## CsFeSnO4 (Imm2)
PBE+U results
maximum spin magnetic moment on a single atom: 4.190 μ_B

## K6MnO4 (P63mc)
DFT (PBEsol) results
maximum spin magnetic moment on a single atom: 3.551 μ_B

## MoVS3Te (P3m1), +2.4% biaxial strain in the (0001) plane
PBE+D3(BJ) results
maximum spin magnetic moment on a single atom: 0.609 μ_B
E(ε) − E(0): 13.70 meV/atom
mean in-plane stress σ∥ (positive = tensile): 4.953 GPa

## cubic copper chromite
DFT (r2SCAN) results
maximum spin magnetic moment on a single atom: 2.786 μ_B
observed: CuCr2O4 (Fddd): ordered moment 2.61 μB (for Cr, 2 K, neutron powder diffraction)

## ScBi2FeO6 (R3), +0.75% biaxial strain in the (0001) plane
LAK results
remark: not the ground state
maximum spin magnetic moment on a single atom: 4.129 μ_B

## MnZnS2 (Cm), +1% biaxial strain in the (010) plane
DFT (r2SCAN) results
maximum spin magnetic moment on a single atom: 4.136 μ_B

## manganese selenide (R-3m), +1.5% biaxial strain in the (0001) plane, other dimensions held
DFT (PBEsol) results
maximum spin magnetic moment on a single atom: 4.124 μ_B

## TlKMnF4 (I4mm)
hybrid DFT (HSE06) results
maximum spin magnetic moment on a single atom: 4.631 μ_B